compound & symmetry & system & method & result & observed \\
\hline
2H-WSe2 & P63/mmc & -2.4% biaxial strain in the (0001) plane & PBE+D3(BJ) & lattice constant a 3.199 Å; lattice constant c 12.89 Å; density 9.934 g/cm³; mean distance to the nearest neighbour 2.521 Å; shortest distance from Se to its first shell of neighbours 2.521 Å; longest distance from Se to its first shell of neighbours 2.521 Å & unstrained WSe2 (2H hexagonal, P63/mmc): a = 3.282, c = 12.96 Å (quoted from earlier work); unstrained WSe2 (P63/mmc): density = 9.32 g/cm³ \\
ZnSnO3 & R3m & - & PBE+D3(BJ) & volume 12 Å³ per atom & - \\
ordered Cd0.5Mg0.5Al2O4 & F-43m & - & SevenNet-l3i5 (machine-learned potential) & volume 10 Å³ per atom & - \\
zinc-blende CdTe & F-43m & +1% uniaxial strain along [111], other dimensions held & GW (G₀W₀@PBE) & computed band gap 1.4 eV & unstrained CdTe (F-43m): band gap = 1.5 eV (bulk) \\